Q: What does PBE give for Ti<sub>3</sub>VSi<sub>2</sub>Ge<sub>2</sub> (space group Pmmm) (at 4 GPa)?
A: The longest distance from Ti to its first shell of neighbours is 2.910 Å and the change in volume is -3.119 %.

Q: What does EAM (force field) give for TiTa (space group Cmmm) (+3% biaxial strain in the (001) plane, other dimensions held) (remark: without LO-TO splitting)?
A: The highest zone-center phonon frequency is 225 cm⁻¹.

Task: estimate the PBE result for TiCr2NbO8 (space group Cmmm) (at 4 GPa).
Answer: density of states within about 0.4 eV of the Fermi level 0.245 states/eV per atom, spin polarisation near the Fermi level 99.13 % and largest spin moment on one atom 2.393 μB

Task: estimate the PBE+D3(BJ) result for ZrSSe (space group P3m1) (remark: doubtful).
Answer: mean electronic relative permittivity 12.82

In experiments on unstrained AgNO2 (Imm2), the volume is 14.10 Å³/atom (diffraction).
Task: estimate the r2SCAN+D4 result for AgNO<sub>2</sub> (space group Imm2) (+2.4% uniaxial strain along [100]).
Answer: volume 13.1 Å³ per atom

Q: What does PBE give for Mn2NiZn (space group P4/mmm) (+2% uniaxial strain along [100])?
A: The lattice constant c is 6.094 Å, the density is 7.365 g/cm³, the mean distance to the nearest neighbour is 2.555 Å, the shortest distance from Zn to its first shell of neighbours is 2.629 Å, the longest distance from Zn to its first shell of neighbours is 3.047 Å and the mean transverse strain is -0.878 %.

When unstrained SnO2 (P42/mnm) is measured, the highest zone-centre phonon is 781 cm⁻¹ (Raman).
Q: What does PET-MAD-S 1.6 (machine-learned potential) give for cassiterite (SnO<sub>2</sub>) (+0.5% biaxial strain in the (001) plane) (remark: without LO-TO splitting)?
A: The highest zone-center phonon frequency is 751 cm⁻¹.

Task: estimate the PET-OMat-S (machine-learned potential) result for intermetallic CoNi<sub>2</sub>Al<sub>3</sub> (space group C2/m).
Answer: volume 11.9 Å³ per atom